Calculated properties

Task: estimate the r²SCAN result for Sc2Ir (space group Fd-3m).
Answer: computed bandgap energy 0.00 eV

Q: What does HSE06 give for CaBe₂P₂ (calcium beryllium phosphide) (space group No. 164)?
A: The computed bandgap energy is 1.38 eV.

Task: estimate the HSE06 result for Zn₄MnSe₄S (space group No. 44).
Answer: computed bandgap energy 2.69 eV

Task: estimate the G0W0 with spin-orbit coupling result for α-GeTe.
Answer: computed bandgap energy 0.63 eV
Measurements on it find an optical gap of 0.8 eV (crystalline, approximate absorption edge, probably Burstein-shifted above the true gap).

Q: What does HSE06 give for Sc₂V₄O₉ (scandium vanadium oxide) (space group No. 165)?
A: The computed bandgap energy is 2.49 eV.

Task: estimate the r²SCAN result for 1T-CrSe₂.
Answer: computed bandgap energy 0.00 eV
In experiments on CrSe2 (1H (trigonal prismatic) monolayer, P63/mmc), the band gap is 0.75 eV (monolayer, film, nanostructure, scanning tunneling spectroscopy).

Q: What does HSE06 give for Rb₂LiNbS₄ (rubidium lithium niobium sulfide) (space group No. 70)?
A: The computed bandgap energy is 3.28 eV.

Task: estimate the HSE06 result for Rb₂Te₂ (rubidium telluride) (space group No. 55).
Answer: computed bandgap energy 1.64 eV

Task: estimate the HSE06 result for BaMg₂Se₃ (barium magnesium selenide) (space group No. 71).
Answer: computed bandgap energy 2.43 eV

Task: estimate the HSE06 result for BaMnGeS₄ (space group No. 43).
Answer: computed bandgap energy 3.19 eV

Q: What does HSE06 give for LaYO3 (space group Ibca)?
A: The computed bandgap energy is 5.24 eV.

Task: estimate the HSE06 result for Ti₂SnO₆ (titanium tin oxide) (space group No. 136).
Answer: computed bandgap energy 3.27 eV